Simulation summary

## chalcopyrite GaCuSe$_2$
r2SCAN meta-GGA results
softest optical mode frequency at q = 0 (negative if unstable): 65.49 1/cm

## Rb4TeHI (I4mm)
PET-MAD-S 1.6+D3(BJ) (machine-learned potential) results
volume per atom: 39.4 Å3/atom

## AuPd$_3$ (I4/mmm, tetragonal), (100) plane strained biaxially by -2.25%
r2SCAN+D3(BJ) results
volume per atom: 15.1 Å3/atom

## NiCoIr$_2$ (C2/m, monoclinic), -0.75% uniaxial strain parallel to [100]
HSE06 hybrid DFT results
net magnetization: 1.08 μ_B/atom

## SnLi$_2$Na$_2$O$_4$ (C2/m, monoclinic), -1.5% uniaxial strain parallel to [100]
r2SCAN meta-GGA results
remark: without LO-TO splitting
highest optical phonon frequency at Γ: 607 1/cm

## IrRh (P$\bar{3}$m1, trigonal)
DFT (PBEsol) results
electronic density of states near the Fermi level (within about 0.2 eV): 1.382 states/eV per atom
⟨v$_F$⟩: 4.389 10⁵ m/s
ħω_p (directional average): 8.516 eV
intraband plasma frequency ω$_p$ (E ∥ ab): 7.968 eV
intraband plasma energy for polarisation parallel to the c axis: 9.516 eV
orientation-averaged ρλ product: 3.835 10⁻¹⁶ Ω m²

## PbSi$_5$C$_6$ (P$\bar{4}$m2, tetragonal)
r2SCAN meta-GGA results
ΔH$_f$: 0.03 eV per atom

## Sc$_2$TeSe (R3m, rhombohedral)
SCAN results
electronic density of states near the Fermi level (within about 0.2 eV): 0.262 states/eV per atom
⟨v$_F$⟩: 2.558 10⁵ m/s
total energy with respect to the P63/mmc structure: 36.58 meV per atom

## In$_3$P$_2$As (P6$_3$mc, hexagonal)
r2SCAN meta-GGA results
ρ: 5.000 g/cm3
mean NN distance: 2.575 Å
length of lattice vector a: 4.215 Å
unit cell dimension c: 20.78 Å
mean bond length between the In site and its 4 nearest neighbours: 2.587 Å

## SO2 (P212121), at 2 GPa
r2SCAN+D3(BJ) results
volume per atom: 15.0 Å3/atom
measured: SO2 (Aea2) at ambient pressure: volume 18.45 Å³/atom (143 K, diffraction)

## ZnGePSb (Cm, monoclinic)
SG4 results
computed electronic band gap: 0.00 eV

## MgLi2SnTe4 (I-4), at 1 GPa
WC results
computed minimum direct band gap: 1.251 eV

## Ag$_2$SrGeP (I4mm, tetragonal)
DFT-LDA results
computed electronic band gap: 0.00 eV

## In$_2$K$_3$I$_5$ (C2/m, monoclinic)
DFT-LDA results
computed electronic band gap: 2.14 eV

## AlIn$_2$YN$_4$ (Pmm2, orthorhombic)
r2SCAN meta-GGA results
ΔH$_f$: -0.80 eV per atom

## Zn$_3$HgS$_2$Se$_2$ (Pm, monoclinic), under uniaxial strain of +3% in the [100] direction, other dimensions fixed
DD-PBE0+SOC results
computed electronic band gap: 1.57 eV